formula & symmetry & case & method & atomic volume [Å³/atom] & experimental value \\
\hline
Mn2S3 & R-3c & - & MACE-MPA-0 (machine-learned potential) & 16.3 & - \\
MgAg2MnO4 & P2/m & - & HSE06 & 11.9 & - \\
CsHP & P1, triclinic & - & r2SCAN & 32.7 & - \\
GeNi$_3$PdSi$_3$ & R3, rhombohedral & +2% uniaxial strain parallel to [11-20] & r2SCAN & 12.4 & - \\
SrPbLa2CoTe2O12 & R3 & - & r2SCAN+rVV10 & 13.0 & - \\
CaIO$_6$Tl & P312, trigonal & - & HSE06 & 14.1 & - \\
AlCu$_2$GaS$_4$ & I-4, tetragonal & -1.5% uniaxial strain parallel to [110] & PBEsol & 18.1 & - \\
Co$_4$IrTi & F-43m, cubic & - & PET-OMat-S (machine-learned potential) & 12.2 & - \\
CrHf$_2$Rh & P4/mmm, tetragonal & - & PET-OMat-S (machine-learned potential) & 17.0 & - \\
As$_3$Ga$_2$K$_2$ & P2$_1$/c, monoclinic & +1.5% uniaxial strain parallel to [100] & PBEsol & 25.9 & unstrained As3Ga2K2 (P21/c): volume = 25.95 Å³/atom (diffraction) \\
Cs$_2$I$_6$Po & Fm-3m, cubic & - & optB88-vdW & 47.7 & volume = 45.52 Å³/atom (diffraction) \\
AlIn$_5$N$_6$ & P3m1, trigonal & - & PET-OMAD-S (machine-learned potential) & 14.7 & - \\
Nb3Si5C8 & P3m1 & - & PBEsol & 11.7 & - \\
N$_5$SiZr$_4$ & R-3m, rhombohedral & at 6 gigapascals & CHGNet 0.3.0 (machine-learned potential) & 11.1 & - \\
C2H6Cl5TaTe & Cmc21 & at 2 GPa & rVV10 & 15.7 & C2H6Cl5TaTe (Cmc21) at ambient pressure: volume = 17.25 Å³/atom (100 K, diffraction) \\
C$_{14}$H$_{24}$Pb$_2$ & C2/m, monoclinic & - & HSE06+D3 & 11.1 & - \\